Computed values

PBE predicts that AlB2-type yttrium diboride (under biaxial strain of +2% in the (0001) plane) (remark: without LO-TO splitting) has a highest phonon wavenumber at q = 0 (without LO–TO splitting) of 571 1/cm.
PBEsol gives low quartz (silicon dioxide) (remark: without LO-TO splitting) a highest phonon wavenumber at q = 0 (without LO–TO splitting) of 1140 1/cm. Experimentally, it has a highest zone-centre phonon of 1157 cm⁻¹ (1.5 K, infrared reflectivity fit).
PBEsol gives chalcopyrite copper aluminium diselenide (I4̄2d, #122) (remark: without LO-TO splitting) a highest phonon wavenumber at q = 0 (without LO–TO splitting) of 360 1/cm.
EAM (force field) gives TiCu (R3̄m, #166) (remark: doubtful: it relaxed to a cell whose proportions differ from the given one's by over 8%; without LO-TO splitting) a highest phonon wavenumber at q = 0 (without LO–TO splitting) of 284 1/cm.
MACE-MPA-0+D3(BJ) (machine-learned potential) gives SnSrTi₂O₆ (Fm3̄m, #225) (remark: without LO-TO splitting) a highest phonon wavenumber at q = 0 (without LO–TO splitting) of 822 1/cm.
PBEsol gives rhombohedral antimony (R3̄m, #166) (remark: without LO-TO splitting) a highest phonon wavenumber at q = 0 (without LO–TO splitting) of 137 1/cm. In the lab, it shows a highest zone-centre phonon of 150.8 cm⁻¹ (single crystal, 290 K, femtosecond pump-probe reflectivity).
SevenNet-l3i5 (machine-learned potential) predicts that NaLaZr₂O₆ (P4/mmm, #123) (remark: without LO-TO splitting) has a highest phonon wavenumber at q = 0 (without LO–TO splitting) of 739 1/cm.
PBE+D3(BJ) gives 1T-TaSe2 (P-3m1) (remark: without LO-TO splitting) a highest phonon wavenumber at q = 0 (without LO–TO splitting) of 269 1/cm.
PBEsol predicts that Zr₂SnSiO₈ (Pmmm, #47) (remark: without LO-TO splitting) has a highest phonon wavenumber at q = 0 (without LO–TO splitting) of 841 1/cm.
PBE predicts that ZnInAlO4 (R3m) (remark: without LO-TO splitting) has a highest phonon wavenumber at q = 0 (without LO–TO splitting) of 654 1/cm.
SevenNet-0 (machine-learned potential) predicts that YAl₂Si₂ (P3̄m1, #164) (external pressure of 2 GPa) (remark: without LO-TO splitting) has a highest phonon wavenumber at q = 0 (without LO–TO splitting) of 354 1/cm.
PBE gives lutetium tantalate (Cmmm, #65) (remark: without LO-TO splitting) a highest phonon wavenumber at q = 0 (without LO–TO splitting) of 794 1/cm.
MACE-MPA-0 (machine-learned potential) gives EuZnSn (Immm, #71) (remark: without LO-TO splitting) a highest phonon wavenumber at q = 0 (without LO–TO splitting) of 163 1/cm.
PBE+D3 gives LiBaBi (P6̄2m, #189) (remark: without LO-TO splitting) a highest phonon wavenumber at q = 0 (without LO–TO splitting) of 252 1/cm.
r2SCAN predicts that CdHgTe2 (P3m1) (remark: without LO-TO splitting) has a highest phonon wavenumber at q = 0 (without LO–TO splitting) of 139 1/cm.
PBEsol gives diamond cubic Si (Fd-3m) (remark: without LO-TO splitting) a highest phonon wavenumber at q = 0 (without LO–TO splitting) of 509 1/cm. As measured, it has a highest zone-centre phonon of 520 cm⁻¹ (diamond cubic, single crystal, micro-Raman).
PET-OMAD-S (machine-learned potential) predicts that Cs₂CuScCl₆ (P3̄m1, #164) (in the unit cell of Cs₂CuAlCl₆) (remark: without LO-TO splitting) has a highest phonon wavenumber at q = 0 (without LO–TO splitting) of 306 1/cm.
PBE predicts that TiWO₅ (Amm2, #38) (remark: without LO-TO splitting) has a highest phonon wavenumber at q = 0 (without LO–TO splitting) of 827 1/cm.
LDA predicts that trigonal tellurium (under uniaxial strain of -1.2% in the [11̄00] direction) (remark: without LO-TO splitting) has a highest phonon wavenumber at q = 0 (without LO–TO splitting) of 124 1/cm. As measured, unstrained Te (trigonal, P3121) has a highest zone-centre phonon of 140 cm⁻¹ (300 K, Raman scattering).
PET-OMat-S (machine-learned potential) gives VNi₂ (I4/mmm, #139) (in the unit cell of TaNi₂) (remark: without LO-TO splitting) a highest phonon wavenumber at q = 0 (without LO–TO splitting) of 221 1/cm.
PBEsol gives fluorite-type Al₂Cu (remark: without LO-TO splitting) a highest phonon wavenumber at q = 0 (without LO–TO splitting) of 286 1/cm.
EAM (force field) gives CoCu₂Al (R3m, #160) (remark: without LO-TO splitting) a highest phonon wavenumber at q = 0 (without LO–TO splitting) of 290 1/cm.
PBEsol gives hexagonal LaCl3 (P63/m) (-1.6% biaxial strain in the (0001) plane) (remark: without LO-TO splitting) a highest phonon wavenumber at q = 0 (without LO–TO splitting) of 257 1/cm. As measured, unstrained LaCl3 (P63/m) has a highest zone-centre phonon of 217 cm⁻¹ (Raman scattering).
PBEsol predicts that GeZn₂O₃ (P3m1, #156) (remark: without LO-TO splitting) has a highest phonon wavenumber at q = 0 (without LO–TO splitting) of 497 1/cm.
SevenNet-0 (machine-learned potential) predicts that CoNi₂ (Fm3̄m, #225) (remark: without LO-TO splitting) has a highest phonon wavenumber at q = 0 (without LO–TO splitting) of 246 1/cm.
PBE+D3(BJ) gives MoSTe (R3m, #160) (remark: without LO-TO splitting) a highest phonon wavenumber at q = 0 (without LO–TO splitting) of 414 1/cm.
PBEsol gives potassium antimonide (P6₃/mmc, #194) (under biaxial strain of +2% in the (0001) plane) (remark: without LO-TO splitting) a highest phonon wavenumber at q = 0 (without LO–TO splitting) of 132 1/cm.
PBE gives Sc₂AlN₃ (C2/m, #12) (remark: without LO-TO splitting) a highest phonon wavenumber at q = 0 (without LO–TO splitting) of 646 1/cm.
PBEsol gives CaF2-type nickel disilicide (remark: without LO-TO splitting) a highest phonon wavenumber at q = 0 (without LO–TO splitting) of 330 1/cm.
MACE-MPA-0+D3(BJ) (machine-learned potential) gives W₂SSe₂Te (Cm, #8) (remark: without LO-TO splitting) a highest phonon wavenumber at q = 0 (without LO–TO splitting) of 365 1/cm.
Tersoff (force field) gives Ge₃Si (R3m, #160) (remark: without LO-TO splitting) a highest phonon wavenumber at q = 0 (without LO–TO splitting) of 427 1/cm.
PBE gives rock-salt CdS (Fm-3m) (remark: without LO-TO splitting) a highest phonon wavenumber at q = 0 (without LO–TO splitting) of 120 1/cm. As measured, CdS (F-43m) has a highest zone-centre phonon of 246 cm⁻¹ (film, 4.1 nm, 100 K, in situ resonant Raman).